DFT results

CaZnSe2 [Cmmm, #65] was studied in PET-OMAD-S (machine-learned potential), where its volume equals 29.5 Å³ per atom. Within GGA-PBEsol, Hf2N [Pnnm, #58] is found to have a volume of 15.0 Å³ per atom. Within r2SCAN meta-GGA, Pd5Te2 [C2/m, #12] is found to have a volume of 17.5 Å³ per atom. InGaAl8As8Sb2 [Pm, #6] was studied in r2SCAN meta-GGA, where its volume equals 24.6 Å³ per atom. Zr2CoPtCu2Al2 [P-4m2, #115] was studied in SevenNet-0 (machine-learned potential), where its volume equals 15.3 Å³ per atom. Within GGA-PBEsol, BaOsF6 [R-3, #148] is found to have a volume of 14.4 Å³ per atom. Ta3MoW2Al2 [I4mm, #107] was studied in HSE06 hybrid DFT, where its volume equals 16.4 Å³ per atom. CdZnSiGeAs4 [I-4, #82] was studied in GGA-PBEsol, where its volume equals 23.2 Å³ per atom. Within GGA-PBEsol, rock-salt MgSe [Fm-3m, #225] is found to have a volume of 20.2 Å³ per atom. Within r2SCAN meta-GGA, MoNiCu [P-6m2, #187] is found to have a volume of 12.3 Å³ per atom. Within PET-MAD-S 1.6+D3(BJ) (machine-learned potential), AgIn2SbTe2 [Cmc21, #36] is found to have a volume of 34.0 Å³ per atom. Within PET-OMAD-S (machine-learned potential), MgCN2 [P63/mmc, #194] is found to have a volume of 10.8 Å³ per atom. Within HSE06 hybrid DFT, Cu4Mg2SiGeSe3S5 [Cm] is found to have a volume of 20.3 Å³ per atom. Within r2SCAN+rVV10, YScSb2 [Pmmn] is found to have a volume of 27.4 Å³ per atom. Y6GaAs2 [P-62m] was studied in r2SCAN meta-GGA, where its volume equals 25.7 Å³ per atom. In3AlSbAs3 [Amm2, #38] was studied in MS-PBEl, where its volume equals 29.1 Å³ per atom. MgLaPt2Al2 [P-3m1, #164] was studied in MACE-MPA-0 (machine-learned potential), where its volume equals 20.0 Å³ per atom. Within rev-vdW-DF2, HfZrSe4 [P2/m] is found to have a volume of 25.8 Å³ per atom. Se [Pm-3m, #221] was studied in vdW-DF3-opt1, where its volume equals 22.1 Å³ per atom. Experiment gives Se (P21/c) a volume of 30.13 Å³/atom (diffraction). Mg4YPt5 [P4/mmm, #123] was studied in r2SCAN meta-GGA, where its volume equals 16.8 Å³ per atom. Within r2SCAN meta-GGA, CdHg4STe4 [Imm2, #44] is found to have a volume of 33.3 Å³ per atom. LaInO [P4/nmm, #129] was studied in GGA-PBEsol, where its volume equals 23.0 Å³ per atom. CuAgN2C2O2 [P-1, #2] was studied in vdW-DF, where its volume equals 16.2 Å³ per atom. Within PET-OMAD-S+D3(BJ) (machine-learned potential), chalcopyrite BeSiN2 [I-42d, #122] is found to have a volume of 8.2 Å³ per atom. When BeSiN2 (Pna21) is measured, the volume is 8.36 Å³/atom (diffraction).